| compound | space group | case | functional | remark | highest Γ-point phonon frequency [1/cm] | measured |
|---|---|---|---|---|---|---|
| NbAg₄ | I4/m | (001) biaxial strain, ε = -2% | r²SCAN | without LO-TO splitting | 188 | - |
| Ag₂ZnGeTe₄ | I4̄ | - | PBEsol | without LO-TO splitting | 212 | - |
| YNiHgGe₂ | I4̄m2 | (001) biaxial strain, ε = +1.5% | HSE06 | without LO-TO splitting | 280 | - |
| HOF | P2₁2₁2₁ | at 2 GPa | MACE-MPA-0+D3(BJ) (machine-learned potential) | doubtful: it relaxed to a cell whose proportions differ from the given one's by over 8%; without LO-TO splitting | 2951 | - |
| beta1-Cu3Al | Fm-3m | +1% uniaxial strain along [001] | PBEsol | without LO-TO splitting | 298 | - |
| BaBi₂O₄ | C2/m | - | rVV10 | without LO-TO splitting | 614 | - |
| Cu2CdSiSeTe3 | Cm | -1% uniaxial strain along [100] | r²SCAN | without LO-TO splitting | 369 | - |
| WP₂ | C2/m | - | PET-MAD-S 1.6 (machine-learned potential) | without LO-TO splitting | 437 | highest zone-centre phonon = 508 cm⁻¹ (single crystal, Raman scattering) |
| RhPd₂Sn | P4/mmm | - | r²SCAN | without LO-TO splitting | 212 | - |
| SF₆ | Im3̄m | at 8 GPa | rVV10 | without LO-TO splitting | 836 | - |
| K₃AlP₂ | Ibam | - | PBEsol | without LO-TO splitting | 372 | - |
| GaSn₂ | C2/m | - | PBEsol | without LO-TO splitting | 134 | - |
| ScTaO₄ | I4̄m2 | uniaxial strain ε = -2.25% along [001] | LDA | without LO-TO splitting | 701 | - |
| Br | P2₁/c | - | optB88-vdW | without LO-TO splitting | 222 | Br (Cmce): highest zone-centre phonon = 302 cm⁻¹ (Raman spectroscopy) |
| SiSeH₂ | Cm | - | LDA | doubtful: the cell may not be fully relaxed; without LO-TO splitting | 4008 | - |
| Pb₅Si₇ | P3m1 | - | PBEsol | without LO-TO splitting | 446 | - |
| NiAu₂In | P4/mmm | - | vdW-DF-C09 | without LO-TO splitting | 187 | - |
| SnC6Si | P3m1 | - | HSE06 | without LO-TO splitting | 1222 | - |
| AuCd₂InS₄ | I4̄2m | - | r²SCAN | without LO-TO splitting | 309 | - |
| Rb₂NaInF₆ | I4/m | (110) biaxial strain, ε = +1.2% | r²SCAN | doubtful; without LO-TO splitting | 507 | - |
| AuAlSe₂ | P4₂/m | - | PBEsol | without LO-TO splitting | 419 | - |
| BaPtZn3 | I4mm | - | PET-OMAD-S (machine-learned potential) | without LO-TO splitting | 164 | - |
| MgZnRh₂N₂ | P4/mmm | - | PBEsol | without LO-TO splitting | 748 | - |
| LiCuSc₂S₄ | I4̄2m | fixed LiCuSc₂Se₄ cell | HSE12 | without LO-TO splitting | 312 | - |